Calculated properties

Ca2Pt6P (C2/m) was studied in r²SCAN, where its V/N equals 17 Å^3/atom.
Within r2SCAN+rVV10, C<sub>44</sub>H<sub>32</sub>O<sub>2</sub>P<sub>2</sub> (C2) is found to have a V/N of 10 Å^3/atom.
C1 N2 Ti8 (C2/m) was studied in r²SCAN, where its V/N equals 14 Å^3/atom.
Cs4PoO5 (I4) was studied in r²SCAN, where its V/N equals 25 Å^3/atom.
Within r2SCAN+rVV10, Tl4Te2Se5 (Cm) is found to have a V/N of 31 Å^3/atom.
La4 Sr1 Te5 (C2/m) was studied in r2SCAN+rVV10, where its V/N equals 34 Å^3/atom.
HfNbNiGe2 (C2/m) was studied in r²SCAN, where its V/N equals 16 Å^3/atom.
Within r²SCAN, Ir9 Mn2 Zn1 (P4/mmm) is found to have a V/N of 14 Å^3/atom.
Within r2SCAN+rVV10, Sc1 Te5 (Cmcm) is found to have a V/N of 34 Å^3/atom.
Cu1 Ir1 Zr1 (Cmcm) was studied in r²SCAN, where its V/N equals 16 Å^3/atom.
Within r2SCAN+rVV10, Er3 Na3 Te8 Th1 (R-3m) is found to have a V/N of 33 Å^3/atom.
C<sub>30</sub>H<sub>40</sub>CoN<sub>6</sub> (P-1) was studied in r2SCAN+rVV10, where its V/N equals 9 Å^3/atom.
C<sub>15</sub>H<sub>12</sub>AgF<sub>3</sub>N<sub>4</sub>O<sub>3</sub>S (P-1) was studied in r2SCAN+rVV10, where its V/N equals 11 Å^3/atom.
Ag2 Cs1 Se4 V1 (Ama2) was studied in r2SCAN+rVV10, where its V/N equals 29 Å^3/atom.
Ir1 Ni1 Sr2 Zn6 (R-3m) was studied in r²SCAN, where its V/N equals 20 Å^3/atom.
Within r²SCAN, Li4 O4 Tc1 (P-1) is found to have a V/N of 10 Å^3/atom.
Within r²SCAN, As1 Au1 Sc4 Te2 (P2/m) is found to have a V/N of 23 Å^3/atom.
Within r²SCAN, Cu1 Zn1 (C2/m) is found to have a V/N of 12 Å^3/atom. In the lab, Cu1 Zn1 (Pm-3m) shows a volume of 12.77 Å³/atom (diffraction).
Ag1 Au5 Sr6 (Cmmm) was studied in r²SCAN, where its V/N equals 28 Å^3/atom.
Br6 La1 Pb1 Tl1 (P-31c) was studied in r2SCAN+rVV10, where its V/N equals 39 Å^3/atom.
Ho2 Rb3 Se6 Y1 (C2/m) was studied in r2SCAN+rVV10, where its V/N equals 30 Å^3/atom.
Within r²SCAN, BaCaAl4 (P-3m1) is found to have a V/N of 24 Å^3/atom.
K3RuO3 (Cmcm) was studied in r²SCAN, where its V/N equals 20 Å^3/atom.
Within r2SCAN+rVV10, La5 P2 Si2 (Cmce) is found to have a V/N of 27 Å^3/atom.